DFT results

Crystal; Space group; Case; Method; Cell volume per atom [Å³ per atom]; observed
Mg4Sn4TeSSe6; Cm, #8; -; PBEsol; 27.2; -
Zn3SSeTe; Imm2, #44; -; Stillinger-Weber (force field); 23.8; -
MnCo3Pd; Imm2, #44; (010) plane strained biaxially by -1.2%; MACE-MPA-0 (machine-learned potential); 12.2; -
MgNi2Te3; P6_322, #182; (0001) plane strained biaxially by +0.8%; PBEsol+SOC; 20.3; -
As2S3; P-1, #2; +1% [010] uniaxial strain; PET-MAD-S 1.6+D3(BJ) (machine-learned potential); 24.8; unstrained As2S3 (P-1): volume 24.42 Å³/atom (diffraction)
Hf2VTiO8; C222, #21; -; PBEsol; 12.4; -
SrI2; R-3m, #166; -; HSE06+D3; 47.5; SrI2 (Pbca): volume 41.45 Å³/atom (diffraction)
AgIrS2; P-3m1, #164; -; TM; 17.2; -
Ta4Co; Ibam, #72; -; PBEsol; 16.5; -
MgZnAl4Se8; R3m; -; HSE06; 21.9; -
Lu2BiO2; I4/mmm, #139; -; PET-OMat-S (machine-learned potential); 19.2; -
Ga6AlPSb6; Imm2, #44; (001) plane strained biaxially by -3%; PBEsol; 26.3; -
Ta5WMn4; P4/mmm, #123; under 3 GPa; PET-OMat-S (machine-learned potential); 14.8; -
PuOs2Ge2; I4/mmm, #139; -; HSE06; 18.1; -
Hf5S4; I4/m, #87; -; PBEsol; 19.0; -
K4MgAsP; R3m, #160; -; r²SCAN; 37.7; -
Ti6C3N2; C2/m; -2% biaxial strain in the (010) plane; optPBE-vdW; 10.6; -
W3MoO12; I4mm, #107; -; HSE06; 13.9; -
Ga2Al2Se3S; P3m1; at 3 GPa; PBEsol+D3; 21.9; -
GeSiC; Ima2, #46; under 9 GPa; SOGGA; 12.3; -
SrGe3Te4; Pm, #6; -; PBEsol; 28.5; -
TiCoSi; F-43m, #216; -; r²SCAN+rVV10; 14.1; -
Ni3Ga; I4/mmm, #139; -; r²SCAN; 11.1; -
Ca4AgSnN2; Amm2, #38; -1.2% [001] uniaxial strain; PET-OMAD-S (machine-learned potential); 20.4; -
ZrRuFeSi; F-43m, #216; -; SevenNet-0 (machine-learned potential); 14.3; -
Ba2Sc2O5; P21/c; -; PBEsol; 21.5; -
Fe2Ni; Immm, #71; (010) plane strained biaxially by -1%; PBEsol; 11.0; -
Ni5In2; Cccm; -; PET-OMat-S (machine-learned potential); 13.6; -
TaMoRuIr5; Pmm2, #25; -; PBEsol; 14.4; -
Pd5Cu4; I4/mmm; +1% biaxial strain in the (100) plane; r²SCAN; 13.6; -
B1 NpS; -; -; PBEsol; 19.6; -
Ta4Ru2NiAl9; P4mm; -1.5% biaxial strain in the (001) plane; SevenNet-l3i5 (machine-learned potential); 15.2; -